Simulation summary

crystal; space group; case; theory; remark; result; measured
VNi2; -; (010) film, about 7 Å thick; LDA (VWN); -; density of states within about 0.2 eV of the Fermi level 1.340 states/eV per atom; -
NbMoSe4; Cm; atomically thin sheet, 1L; r²SCAN+D3(BJ)-ATM; -; density of states within about 0.2 eV of the Fermi level 0.543 states/eV per atom; -
TiP-type HfP; P63/mmc; (11-20) surface, 5.4 Å film; PBEsol; -; density of states within about 0.2 eV of the Fermi level 0.433 states/eV per atom; -
LuNi2B2C; I4/mmm; (100) surface, 7.0 Å film; PBE; -; density of states within about 0.2 eV of the Fermi level 0.509 states/eV per atom; -
TaVRu2 (110); P4/mmm; t_film = 8.3 Å; LDA; -; density of states within about 0.2 eV of the Fermi level 1.107 states/eV per atom; -
Hg; -; (101)-cut slab, ~12 Å thick, outermost Hg replaced by Cd; PBEsol+SOC; -; density of states within about 0.2 eV of the Fermi level 0.313 states/eV per atom; -
TaGe2 (0001); P6222; t_film = 9.0 Å; PBEsol; -; density of states within about 0.2 eV of the Fermi level 0.800 states/eV per atom; -
delta1-MoN (11-20); -; t_film = 12.8 Å; LDA; -; density of states within about 0.2 eV of the Fermi level 0.586 states/eV per atom; -
beta-FeB; -; -; PBEsol; -; "density of states within about 0.2 eV of the Fermi level 0.797 states/eV per atom; spin polarisation near the Fermi level -73.93 %; largest spin moment on one atom 1.206 μB"; ordered moment 1.1 μB (for Fe, 4 K, magnetisation)
δ-HfN (001); -; t_film = 9.1 Å; RPBE; -; density of states within about 0.2 eV of the Fermi level 0.420 states/eV per atom; -
IrNiSi2; Pmc21; (010) surface, 11.9 Å film; PBE; -; density of states within about 0.2 eV of the Fermi level 0.354 states/eV per atom; -
orthorhombic Cu2GeSe3 (100); Imm2; t_film = 6.0 Å; PBE+D3; -; density of states within about 0.2 eV of the Fermi level 0.410 states/eV per atom; -
NiAs-type TiS (10-10); -; t_film = 13.8 Å; PBEsol; -; density of states within about 0.2 eV of the Fermi level 0.854 states/eV per atom; -
Al3Ag (111); Pm-3m; t_film = 11.6 Å; PBEsol; -; density of states within about 0.2 eV of the Fermi level 0.426 states/eV per atom; -
ordered TiGe0.5Si1.5 (001); P2/c; t_film = 6.4 Å; r²SCAN; -; density of states within about 0.2 eV of the Fermi level 0.767 states/eV per atom; -
hexagonal Ni3Sn (0001); -; t_film = 6.4 Å; PBEsol; doubtful; density of states within about 0.2 eV of the Fermi level 1.143 states/eV per atom; -